First-principles data

Task: estimate the GGA-PBEsol result for Bi$_{2}$ScAlO$_{6}$ (R3).
Answer: volume per atom 12.2 Å³ per atom

Q: What does SOGGA give for HgBe4SSe4 (R3m)?
A: The hole eff. mass (directional harmonic avg.) is 0.414 m₀.

Q: What does GAM give for GaAl$_{3}$P$_{2}$Sb$_{2}$ (R3m)?
A: The lowest Γ-point phonon frequency excluding acoustic modes (imaginary reported as negative) is 49.53 cm^-1.

Task: estimate the TPSS result for Ti$_{4}$Co$_{3}$Cu (Pmmm).
Answer: net magnetization 0.24 μB per atom

Task: estimate the PET-OMat-S (machine-learned potential) result for B$_{5}$P$_{2}$AsBiSb (P1).
Answer: transverse elastic wave velocity in the polycrystal 4.248 km/s and elastic Debye temperature θ$_{D}$ 564.8 K

Task: estimate the r²SCAN result for In$_{2}$Al$_{4}$P$_{5}$Sb (P3m1).
Answer: volume per atom 23.6 Å³ per atom

Q: What does GGA-PBEsol give for Ag$_{4}$Al (Cmmm) (remark: without LO-TO splitting)?
A: The highest optical phonon frequency at Γ is 289 cm^-1.

Task: estimate the PET-OMat-S (machine-learned potential) result for CoPt$_{3}$ (Pm$\bar{3}$m).
Answer: lowest Γ-point phonon frequency excluding acoustic modes (imaginary reported as negative) 106.0 cm^-1

Task: estimate the optB88-vdW result for In$_{2}$PtAg (P4/mmm) (remark: doubtful).
Answer: mean carrier speed at the Fermi energy 8.676 10⁵ m/s

Q: What does GGA-PBEsol give for PtAg$_{3}$ (Pm$\bar{3}$m) (pressure: 8 GPa) (remark: without LO-TO splitting)?
A: The highest optical phonon frequency at Γ is 211 cm^-1.

As measured, AgTaF6 (P42/mcm) has a volume of 14.98 Å³/atom (diffraction).
Task: estimate the SevenNet-l3i5 (machine-learned potential) result for AgTaF$_{6}$ (R$\bar{3}$m).
Answer: volume per atom 15.5 Å³ per atom

Q: What does PET-OMAD-S (machine-learned potential) give for Rb4Au4SeS3 (Imm2)?
A: The VRH shear modulus G is 6.76 GPa, the Hill Young's modulus E$_{H}$ is 17.61 GPa, the highest zone-center phonon frequency of the computed cell is 331.4 cm^-1, the enthalpy of mixing ΔH$_{mix}$ from the Cmcm end members RbAuS and RbAuSe is 1.062 meV atom⁻¹, the Poisson's ratio (Voigt–Reuss–Hill average) is 0.303 and the longitudinal sound speed in the polycrystalline material is 1.993 km/s.

Q: What does GGA-PBEsol give for KNaTl2Br4 (P2/m)?
A: The formation enthalpy is -1.31 eV/atom.

Task: estimate the rVV10 result for Ge$_{3}$TeSe$_{8}$ (R$\bar{3}$m).
Answer: c$_{33}$ 33.04 GPa, c$_{44}$ 9.64 GPa and Poisson's ratio (Voigt–Reuss–Hill average) 0.312

Task: estimate the MACE-MPA-0 (machine-learned potential) result for diamond (C) (under uniaxial strain of +2.4% in the [111] direction, other dimensions fixed).
Answer: E$_{strained}$ − E$_{unstrained}$ 10.14 meV atom⁻¹ and stress along the uniaxial loading direction (positive for tension) 23.29 GPa

Q: What does DFT-LDA give for In$_{2}$Ga$_{2}$N$_{3}$As (Pmm2) (+3.6% equibiaxial strain in (010))?
A: The near-Fermi-level density of states (DOS, window half-width ≈ 0.2 eV) is 0.183 states/eV per atom, the E$_{strained}$ − E$_{unstrained}$ is 26.45 meV atom⁻¹ and the average in-plane stress (σ$_{xx}$ + σ$_{yy}$)/2 (tensile > 0) is 6.400 GPa.